formula & space group & case & experimental value & method & remark & result \\
\hline
La$_6$In$_2$O (lanthanum indium oxide) & Fm$\bar{3}$m & - & - & PBEsol with the coupling to phonons & - & Sommerfeld coefficient γ 40.83 mJ/(mol K²) \\
K$_2$MoO$_4$ (potassium molybdenum oxide) & C2/m & - & static permittivity = 6.37 (at room temperature, by microwave dielectric resonance, on a polycrystal) & HSE06 & - & static dielectric constant 9 \\
ordered ZnTe$_{0.5}$Se$_{0.5}$ & R3m & - & - & AMSET without the carriers' screening of phonons (r2SCAN's bands fitted to HSE06's, with spin-orbit coupling) & - & mobility of electrons at 900 K by AMSET 93 cm²/(V s); Seebeck coefficient with 10¹⁹ electrons per cm³ at 900 K by AMSET -209 μV/K; mobility of electrons at 900 K by AMSET along the second-best axis 98 cm²/(V s); rate at which polar phonons scatter electrons in the pure crystal at 900 K 100.4 per ps; share of polar phonons in the pure crystal's scattering of electrons at 900 K 95 %; conductivity with 10¹⁹ electrons per cm³ at 900 K by AMSET 122 S/cm \\
NaInTe$_2$ (sodium indium telluride) & Ibam & ISPIN = 1 & - & r2SCAN+rVV10 & - & calculated band gap 1.0 eV \\
Sc$_2$PbS (scandium lead sulfide) & R3m & - & - & r2SCAN & - & free path beyond which half of the heat is carried at 300 K by the Boltzmann equation in r2SCAN 20.5 nm; share of the heat-carrying phonons' scattering that is by four-phonon collisions at 300 K by the Boltzmann equation in r2SCAN 13.6 % \\
AgZnGaTe$_3$ (silver zinc gallium telluride) & Cm & (010) facet & - & r2SCAN+rVV10 & - & surface energy 0.4 J/m² \\
ScGa(BO$_3$)$_2$ & R$\bar{3}$ & - & - & HSE06 & - & net magnetic moment 0.0 μB per atom \\
BaZn(CO$_3$)F$_2$ & P6$_3$/m & - & volume = 12.56 Å³/atom (diffraction) & r2SCAN & - & volume 13 Å³ per atom \\
CaHfPt$_2$ intermetallic & Fm$\bar{3}$m & - & - & r2SCAN with the coupling to phonons & - & Sommerfeld coefficient γ in r2SCAN 7.93 mJ/(mol K²) \\
Au$_3$HfTe$_4$ (gold hafnium telluride) & P$\bar{4}$3m & - & - & r2SCAN & - & shear modulus 14 GPa; Young's modulus 36 GPa \\
Er$_5$Bi$_2$ intermetallic & Cmcm & - & - & r2SCAN+rVV10 & 4f moments left out; the magnetic order is undecided & net magnetic moment 0.0 μB per atom \\
Cu7Al & Fm-3m & (110) surface & - & r2SCAN & - & surface energy 1.8 J/m² \\
ThNF & R-3m & - & - & r2SCAN+rVV10 & - & bulk modulus 154 GPa \\
LuMnGe$_2$ (lutetium manganese germanide) & Cmmm & - & - & r2SCAN & - & largest atomic moment 3.54 μB; magnetisation 0.00 T; size of the spin polarisation at Fermi level 0.00 %; lead of parallel spins over the best other order -15 meV per magnetic atom \\
Hf5Al3N & P63/mcm & (10-11) surface & - & r2SCAN & - & surface energy 2.1 J/m² \\
GdAgTe2 & P-421m & - & - & PBEsol, on the structure from r2SCAN & - & electronic permittivity 12.47 \\
YTaB$_4$ (yttrium tantalum boride) & Pbam & - & - & r2SCAN & - & density 7.92 g/cm³; energy above competing phases 96 meV/atom; cohesive energy 6.81 eV/atom; states at Fermi level 0.13 per eV per atom \\
HgIn$_2$GeAs$_4$ & I$\bar{4}$2m & - & - & r2SCAN+rVV10 & without scattering by electrons; metallic, and in good metals electrons carry most of the heat; the lattice part leaves out scattering by electrons, so may be too high & lattice thermal conductivity along a at 300 K by the Boltzmann equation in r2SCAN 3.46 W/(m K); lattice thermal conductivity along b at 300 K by the Boltzmann equation in r2SCAN 3.46 W/(m K); lattice thermal conductivity along c at 300 K by the Boltzmann equation in r2SCAN 3.31 W/(m K); mean lattice thermal conductivity with one isotope of each element at 300 K by the Boltzmann equation in r2SCAN 3.42 W/(m K); lattice thermal conductivity in its best direction at 300 K by the Boltzmann equation in r2SCAN 3.46 W/(m K) \\
InCr3Tc2Se8 & R-3m & - & - & PBEsol+U & - & static dielectric constant 26 \\
zincblende MgS & - & - & - & Boltzmann equation in r2SCAN & - & share of the lattice thermal conductivity that is tunnelling between modes in r2SCAN at 300 K 0.41 %; ratio of the best direction's lattice thermal conductivity to the worst's at 300 K by the Boltzmann equation in r2SCAN 1.00; lattice thermal conductivity in its worst direction at 300 K by the Boltzmann equation in r2SCAN 43.29 W/(m K); mean width of the phonons, as a share of their frequency, in r2SCAN at 300 K 0.6 %; mean lattice thermal conductivity at 300 K by the Boltzmann equation in r2SCAN 43.29 W/(m K) \\
Cu$_2$MgSiSe$_2$S$_2$ & C2 & - & - & Boltzmann equation in r2SCAN & - & share of the lattice thermal conductivity that is tunnelling between modes at 300 K by the Boltzmann equation in r2SCAN 2.45 %; ratio of the best direction's lattice thermal conductivity to the worst's at 300 K by the Boltzmann equation in r2SCAN 1.19; lattice thermal conductivity in its worst direction at 300 K by the Boltzmann equation in r2SCAN 4.08 W/(m K); mean width of the phonons, as a share of their frequency, at 300 K by the Boltzmann equation in r2SCAN 2.85 %; mean lattice thermal conductivity at 300 K by the Boltzmann equation in r2SCAN 4.48 W/(m K) \\
Bi$_3$In$_3$Se$_8$ (bismuth indium selenide) & R$\bar{3}$m & - & - & r2SCAN+rVV10, for the best-conducting or the mean polarisation & above a zero of ε1 at 0.98 eV that is too damped to count & energy of the lowest plasmon for the best-conducting or the mean polarisation 14.81 eV \\
Ti$_8$Al$_4$C$_3$O & P$\bar{3}$m1 & - & - & r2SCAN & - & net magnetic moment 0.0 μB per atom \\
ordered ZrSe$_{0.5}$S$_{2.5}$ & Pm & - & - & r2SCAN+rVV10 & - & volume 22 Å³ per atom \\
VFe$_3$Si$_2$ (vanadium iron silicide) & P$\bar{3}$m1 & (0001) facet & - & r2SCAN & - & surface energy 1.8 J/m² \\
Rb2Te2 & P-62m & - & - & r2SCAN+rVV10 & - & calculated band gap 0.7 eV \\
Pd$_2$CuBe intermetallic & P4/mmm & - & - & linear response in r2SCAN & - & electron-phonon coupling λ 0.15 \\
Zr3Cd2O & P4132 & (211) surface & - & r2SCAN+rVV10 & - & work function 3.6 eV \\
CsMgScS$_3$ (cesium magnesium scandium sulfide) & Cmcm & temperature: 300, mass of: Cs, mass: 23.0 & - & Boltzmann equation in r2SCAN, with Cs's mass set to 23 & - & share of the lattice thermal conductivity that is tunnelling between modes at 300 K by the Boltzmann equation in r2SCAN, with one element's mass changed 6.94 %; share of the heat-carrying phonons' scattering that is by four-phonon collisions at 300 K by the Boltzmann equation in r2SCAN, with one element's mass changed 13.5 %; free path beyond which half of the heat is carried at 300 K by the Boltzmann equation in r2SCAN, with one element's mass changed 12.9 nm; lattice thermal conductivity along a at 300 K by the Boltzmann equation in r2SCAN, with one element's mass changed 4.20 W/(m K); lattice thermal conductivity along b at 300 K by the Boltzmann equation in r2SCAN, with one element's mass changed 0.89 W/(m K); lattice thermal conductivity along c at 300 K by the Boltzmann equation in r2SCAN, with one element's mass changed 3.35 W/(m K) \\
DyAl$_2$ intermetallic & Fd$\bar{3}$m & - & - & r2SCAN & - & plasma energy in r2SCAN 3.67 eV; resistivity at 300 K of a square wire 8 nm wide in r2SCAN 62.3 μΩ cm; phonon-limited resistivity at 77 K by Ziman's formula in r2SCAN 5.19 μΩ cm; Drude lifetime of the electrons at 300 K in r2SCAN 9.4 fs; rise of the phonon-limited resistivity with temperature at 300 K in r2SCAN 0.377 % per K; ratio of the highest to the lowest resistivity by direction in r2SCAN 1.00 \\
PbGe$_2$I$_6$ & P$\bar{3}$1m & - & - & HSE06+D3 & - & calculated band gap 2.6 eV \\
inverse spinel NiGa$_2$O$_4$ & Imma & - & - & Boltzmann equation in the hybrid HSE06 & - & share of the lattice thermal conductivity that is tunnelling between modes at 300 K by the Boltzmann equation in HSE06 1.26 %; mean width of the phonons, as a share of their frequency, at 300 K by the Boltzmann equation in HSE06 1.11 % \\